DFT results

Compound  Space group  Case  Method  Remark  Result  experiment
perovskite GaLuO3  Pnma, no. 62  (121) face  r2SCAN  on (121), O next to Ga and Lu, H to Lu and O  r2SCAN E_act for H2O_ads dissociation 0.02 eV; energy of the H2O dissociation transition state with the r2SCAN functional -1.09 eV  -
bismuth arsenide BiAs  R3m, no. 160  (0001) face  r2SCAN+rVV10  -  surface energy γ 0.49 J/m²  -
Cs3GeSe3  C2/c, no. 15  -  r2SCAN+rVV10  -  cell volume per atom 36.8 Å3/atom  volume = 37.58 Å³/atom (293 K, diffraction)
Sc2Ru12P7  P-6  -  r2SCAN  -  computed energy gap 0.00 eV  -
Ca2TiO4  I4/mmm  -  r2SCAN+rVV10  -  ΔEf -3.40 eV/atom  -
zirconium copper germanide Zr3Cu4Ge4  Immm, no. 71  -  PBEsol  -  magnetization M 0.00 μ_B/atom  -
Ba-Bi compound Ba3Bi5  Cmcm, no. 63  -  r2SCAN+rVV10  -  weighted surface energy γ̄ (Wulff shape) 0.46 J/m²; equilibrium morphology flatness 1.03; elongation of the equilibrium morphology 1.01; sphericity of the Wulff shape 0.95; E_f of a 5 nm nanoparticle -0.660 eV/atom  -
Ag2ZnSiO4  Pc  -  r2SCAN  -  cell volume per atom 13.0 Å3/atom  volume = 12.98 Å³/atom (diffraction)
NaPF6  Fm-3m  -  r2SCAN+rVV10  -  ρ 2.46 g/cm3; energy relative to competing phases 20 meV/atom; cohesive energy of the solid 4.20 eV/atom  density = 2.505 g/cm³ (cubic)
AsBe32Se31  P-43m, no. 215  -  r2SCAN  -  magnetization M 0.00 μ_B/atom  -
BS4Tb5  I4/m, no. 87  -  r2SCAN+rVV10  -  elastic shear modulus 66 GPa; Young's modulus of elasticity 162 GPa  -
magnesium oxide MgO2  Pa-3, no. 205  lithium atom occupying a magnesium lattice site (Li_Mg)  the study of a defect (r2SCAN, along one configuration coordinate)  -  defect emission linewidth (FWHM) at room temperature 0.92 eV; HR factor of the defect 14.9  -